{"formula": "rhombohedral Al3 As3 Ga1 Sb1", "sg": "R3m", "xc": "vdW-DF-cx", "electron effective mass [m₀]": 0.31}
{"formula": "cubic Eu3 In1 O1", "sg": "Pm-3m", "xc": "LDA+U", "atomic volume [Å³/atom]": 24.6}
{"formula": "cubic Cd6 N1 Si2", "sg": "Fm-3m", "xc": "PET-OMAD-S (machine-learned potential)", "remark": "without LO-TO splitting", "highest optical phonon frequency at Γ [cm-1]": 347}
{"formula": "Mg3NSb", "sg": "Pm-3m", "xc": "HSE06", "calculated bandgap [eV]": 1.39, "experimental value": "Mg3NSb (Pm-3m): smallest direct gap 1.3 eV (film, 295 K, optical absorption onset)"}
{"formula": "MgLaAg2Ga2", "sg": "P-3m1", "xc": "HSE06", "calculated bandgap [eV]": 0.00}
{"formula": "tetragonal Mg2 P4 Si1 Sn1", "sg": "I-4", "xc": "PET-OMat-S (machine-learned potential)", "E_f [eV/atom]": -0.38}
{"formula": "NiCo2SiGe", "sg": "P-6m2", "case": "at 3 GPa", "xc": "HSE06", "calculated bandgap [eV]": 0.00}
{"formula": "rhombohedral Ca1 Cl6 In2 Pb1", "sg": "R3", "xc": "DD-r2SCANH", "calculated Eg^dir [eV]": 5.373}
{"formula": "tetragonal Br4 Cs1 Ge1 Rb1", "sg": "I4mm", "xc": "r2SCAN+D3(BJ)-ATM", "E_f [eV/atom]": -1.59}
{"formula": "orthorhombic Pb1 S1 Se1 Sn1", "sg": "Pmm2", "xc": "GGA-PBEsol", "crystal density [g/cm³]": 6.834, "average nearest-neighbor distance ⟨dNN⟩ [Å]": 2.861, "cell parameter a [Å]": 4.183, "unit-cell edge length b [Å]": 5.926, "unit cell dimension c [Å]": 4.284, "mean distance d_avg of the 6 nearest atoms from the Pb site [Å]": 2.986}
{"formula": "layered LiNbO2", "case": "(10-10) biaxial strain, ε = -2%", "xc": "GGA-PBEsol", "energy difference ΔE with respect to the unstrained lattice [meV atom⁻¹]": 8.996, "⟨σ∥⟩ (tension positive) [GPa]": -7.969}
{"formula": "monoclinic Ru1 Ta5", "sg": "C2/m", "case": "+3% uniaxial deformation along [010], cell otherwise fixed", "xc": "PET-OMat-S (machine-learned potential)", "lowest q = 0 optical phonon frequency ν_opt (minus sign if imaginary) [cm-1]": 106.5}